First-principles data

Crystal	Symmetry	Functional	Remark	Total magnetic moment per atom [μ_B/atom]	experiment
A15 Mo₃Ge	-	PBEsol	-	0.00	-
β-silver orthovanadate	-	r²SCAN	-	0.00	-
YNaB₈	Cmmm, orthorhombic	r²SCAN	-	0.00	-
double perovskite bismuth iron chromium oxide	-	r²SCAN	-	0.20	-
Ba₂WO₆	P2₁/c, monoclinic	r²SCAN+rVV10	-	0.00	-
Ta₄Si₂C₅	R-3m, rhombohedral	PBEsol	-	0.00	-
MnBiPbO₄	P2₁, monoclinic	r²SCAN+U	-	0.57	-
Ta₃B₈	Fmmm, orthorhombic	r²SCAN	-	0.00	-
Ga₂Zn₄MoNb	P4/mmm, tetragonal	r²SCAN	the magnetic order is undecided	0.07	-
Cu₇Ge	Pmn2₁, orthorhombic	r²SCAN	-	0.00	-
Ga₂Fe₂As₂O₉	Pbam, orthorhombic	r²SCAN+U	-	0.00	-
NbTaLi₂O₄	P-6m2, hexagonal	r²SCAN	-	0.00	-
Co₃DyB₂	P6/mmm, hexagonal	r²SCAN	4f moments left out	0.00	saturation moment per atom 1.573 μB (magnetization at 4.2 K up to 7 T)
Nb₂LaCaO₃N₃	Pmc2₁, orthorhombic	HSE06	-	0.00	-
cubic FeBaO₃	-	r²SCAN	-	0.80	saturation moment per atom 0.7 μB (cubic perovskite, powder, in a saturating field, magnetisation)
LiLuZnP2	P3m1	HSE06	-	0.00	-
SnFeIr₂	P4/mmm, tetragonal	r²SCAN	-	0.00	-
eakerite (Ca₂Al₂SnSi₆O₁₈(OH)₂·2H₂O)	-	r²SCAN	-	0.00	-
Al₃InZnAs₄Se	Cm, monoclinic	HSE06	-	0.00	-
W₂VB₆	R-3m, rhombohedral	r²SCAN+rVV10	-	0.00	-
AlCo₄Fe₅	P4/m, tetragonal	r²SCAN	-	1.96	-
RbNaN₆	Pnma, orthorhombic	r²SCAN+rVV10	-	0.00	-
BeB₂O₄	I-4, tetragonal	r²SCAN	-	0.00	-
bismuth titanate (Bi₄Ti₃O₁₂)	I-43d, cubic	r²SCAN+U	-	0.00	-